When Ca3IrC4 (calcium iridium carbide) (C2/m) is calculated with DFT-r2SCAN, the volume is 16.1 Å3/atom. We ran PBEsol+SOC on rock-salt GeSe (Fm-3m) and found that its volume is 21.6 Å3/atom. As measured, GeSe (Pnma) has a volume of 22.57 Å³/atom (diffraction). When Ag6AsPS8 (Pm) (-0.8% uniaxial strain along [100]) is calculated with DFT-PBEsol, the volume is 21.1 Å3/atom. When Bi2Ti4O11 (C2/m) (-1% uniaxial strain along [010]) is calculated with DFT-HSE06, the volume is 12.1 Å3/atom. Experiment gives unstrained Bi2Ti4O11 (C2/m) a volume of 12.24 Å³/atom (diffraction). When ordered InP0.5As0.5 (P3m1) is calculated with GAM, the volume is 28.5 Å3/atom. We ran DFT (LDA) on Sc3Sn (P63/mmc) and found that its volume is 21.3 Å3/atom. We ran DFT-HSE06 on hcp Ag (P63/mmc) and found that its volume is 17.8 Å3/atom. Measurements on it find a volume of 17.81 Å³/atom (diffraction). We ran MACE-MPA-0 (machine-learned potential) on intermetallic YTa3Al8 (R3m) and found that its volume is 16.7 Å3/atom. When B2PAs (P-4m2) is calculated with DFT-HSE06, the volume is 12.5 Å3/atom. We ran DFT-PBEsol on BaPtAlSn2 (Imm2) and found that its volume is 24.7 Å3/atom. We ran DFT-r2SCAN on NiCu3Ag2 (P-3m1) (-1% uniaxial strain along [0001]) and found that its volume is 13.3 Å3/atom. When intermetallic PdCu2Ag (P4/mmm) is calculated with PET-OMAD-S (machine-learned potential), the volume is 13.5 Å3/atom.